Calculated properties

| compound | space group | system | method | remark | result | experimental value |
|---|---|---|---|---|---|---|
| CsKGe2I6 | R3m, No. 160 | - | PET-OMAD-S (machine-learned potential) | doubtful: the cell and its end members may not have kept one structure | excess enthalpy over a mechanical mixture of R3m CsGeI3 and R3m KGeI3 0.380 meV atom⁻¹ | - |
| LuScSbBi | - | (11-20) film, about 9 Å thick | DFT (PBE) | - | DOS within ~0.2 eV of EF 0.297 states/eV per atom | - |
| TaWN2 | Pmm2, No. 25 | neutral point defect V_W, pure-element reservoirs, 32-atom supercell | DFT (r2SCAN) | - | defect formation energy -2.5 eV | - |
| SrGe2 | P-3m1 | neutral N interstitial, 27-atom cell | DFT (r2SCAN) | doubtful | net spin magnetic moment per cell 0.329 μ_B; maximum site-projected spin moment 0.077 μ_B | - |
| (111)-oriented cuprite Cu2O surface | - | 12.1 Å thick film | DFT (r2SCAN) | - | mean nearest-neighbor separation 1.839 Å; height difference between the highest and lowest nuclei in the film 11.12 Å; minimum interatomic distance 1.815 Å | - |
| ZrMo2N3 | Cmc2_1, No. 36 | - | PET-MAD-S 1.6 (machine-learned potential) | - | volume 11 Å³ per atom | - |
| (010)-oriented SnGeSTe surface | Cm, No. 8 | 8.4 Å thick film | BLYP | - | E_vac − E_CBM 3.6 eV | - |
| NaLaNi4Si2 | P-6m2, No. 187 | - | DFT (r2SCAN) | - | a-axis length 3.987 Å; unit cell dimension c 9.990 Å | - |
| Zn2CdSb2P4 | P-42m, No. 111 | - | DFT (r2SCAN) | - | DOS within ~0.4 eV of EF 0.206 states/eV per atom | - |
| ZrSiS | Cmme | neutral Zr vacancy, under +1.6% of biaxial strain in the (110) plane, 24-atom cell | DFT (r2SCAN) | - | calculated highest occupied to lowest unoccupied eigenvalue gap 0.000 eV | - |
| (11-20)-oriented CuPt-ordered In2PAs surface | - | 8.4 Å thick film | DFT (r2SCAN) | - | E_vac − E_CBM 3.9 eV | - |
| HfSnO4 | Cmmm, No. 65 | - | hybrid DFT (HSE06) | - | calculated band gap Eg 3.8 eV | - |
| Ti3SiO8 | C222, No. 21 | - | DFT (PBEsol) | - | CBM effective mass 0.80 mₑ | - |
| IrCoCu2Al4 | Cmm2, No. 35 | neutral point defect Co_Al (site 2 of 3), pure-element reservoirs, 32-atom supercell | DFT (PBEsol) | - | defect formation energy 2.1 eV | - |
| θ-Al2O3 | - | - | PET-OMat-S (machine-learned potential) | - | volume 10 Å³ per atom | volume 9.37 Å³/atom (diffraction) |
| Si3CGe2 | Cm, No. 8 | point defect As_Ge (site 4 of 4), As doping level: 25% | DFT (PBEsol) | - | DOS within ~0.4 eV of EF 0.194 states/eV per atom | - |
| AgCu5Sn2 | Amm2 | Co substituting for Cu (site 1 of 3), 1 in 20 | DFT (r2SCAN) | - | DOS within ~0.4 eV of EF 0.306 states/eV per atom | - |
| PtCoCu2Al4 | Pmm2 | - | DFT (PBE) | - | DOS within ~0.4 eV of EF 0.336 states/eV per atom | - |
| Al5P2As3 | I-4m2, No. 119 | - | DFT (PBEsol) | - | elastic constant C13 59.10 GPa; elastic constant C33 114.7 GPa; elastic constant C44 54.15 GPa; Poisson's ratio (Voigt–Reuss–Hill average) 0.273; Vickers hardness (empirical model) 6.308 GPa; longitudinal wave speed cL in a polycrystal 6.466 km s⁻¹ | - |
| (111)-oriented fluorite-type NiSi2 surface | - | 9.4 Å thick film | DFT (PBE) | - | DOS within ~0.2 eV of EF 0.350 states/eV per atom | - |
| RuTi | - | thin (110)-oriented layer, with a thickness of about 9 Å | DFT (r2SCAN) | - | work function φ 4.6 eV | - |
| (11-20)-oriented Zr2CSn MAX phase surface | - | 5.1 Å thick film | DFT (PBE) | - | E_surf 1.9 J/m2 | - |
| (110)-oriented GeSiO4 surface | C222_1, No. 20 | 14.9 Å thick film | rSCAN | doubtful: it includes the strain energy of another functional's geometry | E_surf 1.1 J/m2 | - |
| Ga4Te3Se | - | 2D slab | PBE+D3(BJ) | doubtful: it includes the strain energy of another functional's geometry | formation energy -0.3 eV/atom | - |
| Li3Ag | Pm-3m, No. 221 | - | DFT (PBEsol) | doubtful: the cell and its end members may not have kept one structure | alloy formation energy referenced to the Fm-3m phases of lithium and silver -111.9 meV atom⁻¹ | - |
| (100)-oriented In5N2P2As surface | I-4m2, No. 119 | 7.9 Å thick film | DFT (PBEsol) | - | E_surf 0.6 J/m2 | - |
| CoI2 | P-3m1, No. 164 | 2D slab, 1 monolayer | rev-vdW-DF2 | - | calculated band gap Eg 0.0 eV | - |
| L10 CoPt | P4/mmm | - | DFT (PBEsol) | - | magnetic moment 1.2 μB per atom | net moment 1.2 μB/atom |
| WMoN | R3m, No. 160 | - | DFT (PBEsol) | - | volume 12 Å³ per atom | - |
| (10-11)-oriented Mo2N surface | R-3m, No. 166 | 9.8 Å thick film | DFT (LDA) | - | work function φ 4.3 eV | Mo2N (phase not stated): work function 5.33 eV |
| (11-20)-oriented B4 MgO surface | - | 9.9 Å thick film | DFT (r2SCAN) | - | ionization energy 5.9 eV | MgO (Fm-3m): ionisation energy 6.7 eV (MIES) |
| In2SeS | P63mc | - | HSE06@PBE | - | calculated Eg^dir 1.305 eV | - |